DFT results

[PBEsol] In2GaAlO6 [Cm, no. 8], -2% axial strain in the [010] direction: V/N = 11.5 A^3/atom
[LDA] PtNiGeSi [Pm, no. 6], under an applied pressure of 2.5 GPa: V/N = 13.6 A^3/atom
[LDA] HfTi3O8 [P2/m]: V/N = 10.6 A^3/atom
[LDA] In2GaSb3 [P3m1, no. 156]: V/N = 31.7 A^3/atom
[PBE+U] Eu2SrGe3O9 [C2/c, no. 15]: V/N = 16.6 A^3/atom
[PBEsol] CoPtNi6Si8 [Pm, no. 6]: V/N = 12.2 A^3/atom
[PBE] CdSn2Te3 [P-3m1, no. 164]: V/N = 31.2 A^3/atom
[PET-OMat-S (machine-learned potential)] Ta3NbO10 [Pm, no. 6]: V/N = 14.2 A^3/atom
[PBE] CaAuAs [P63/mmc]: V/N = 23.1 A^3/atom
[MACE-MPA-0+D3(BJ) (machine-learned potential)] CaZnO2 [P-4m2, no. 115], -0.75% biaxial strain parallel to (001): V/N = 13.2 A^3/atom
[LDA] YSc2Ga2N5 [Imm2, no. 44], +0.8% axial strain in the [001] direction: V/N = 11.0 A^3/atom
[r2SCAN] Pb2Ti2P3Cl3 [P-6m2], at 0.5 GPa: V/N = 20.9 A^3/atom
[PET-OMAD-S (machine-learned potential)] RuMg [P4/mmm, no. 123]: V/N = 15.0 A^3/atom
[PET-OMAD-S (machine-learned potential)] ε-TaN [P-62m, no. 189], +1% biaxial strain parallel to (0001): V/N = 11.4 A^3/atom; vs measured: unstrained TaN (P-62m): volume = 11.34 Å³/atom (diffraction)
[PET-MAD-S 1.6 (machine-learned potential)] MgZnSe2 [R3m, no. 160]: V/N = 24.5 A^3/atom
[PET-MAD-S 1.6+D3(BJ) (machine-learned potential)] Ta3NbAs3P [C2, no. 5], +1.6% biaxial strain parallel to (001): V/N = 17.1 A^3/atom
[SevenNet-0 (machine-learned potential)] InFeO3 [R32], +1.5% uniaxial strain along [0001]: V/N = 12.0 A^3/atom; vs measured: unstrained InFeO3 (P63/mmc): volume = 11.67 Å³/atom (296 K, diffraction)
[PBE+U] Cr2As2O7 [C2/m, no. 12]: V/N = 13.7 A^3/atom
[r2SCAN+D3(BJ)] Ta2I2F11 [C2] (remark: doubtful): V/N = 17.5 A^3/atom
[PBEsol] Ti3TaSi4 [Pmmm, no. 47]: V/N = 14.5 A^3/atom
[r2SCAN] HfZrO4 [C2/m, no. 12], 75% unlike-species pairs, C2/m ordering: V/N = 14.1 A^3/atom
[MACE-MPA-0+D3(BJ) (machine-learned potential)] 2H-WSe2 [P63/mmc], +1% biaxial strain in the (0001) plane: V/N = 20.9 A^3/atom; vs measured: unstrained WSe2 (P63/mmc): volume = 20.15 Å³/atom (diffraction)
[LDA] SnGeO2 [P4/nmm]: V/N = 14.9 A^3/atom
[PBE] Pb5S4Se [R-3m, no. 166], +1.6% axial strain in the [1-100] direction: V/N = 27.8 A^3/atom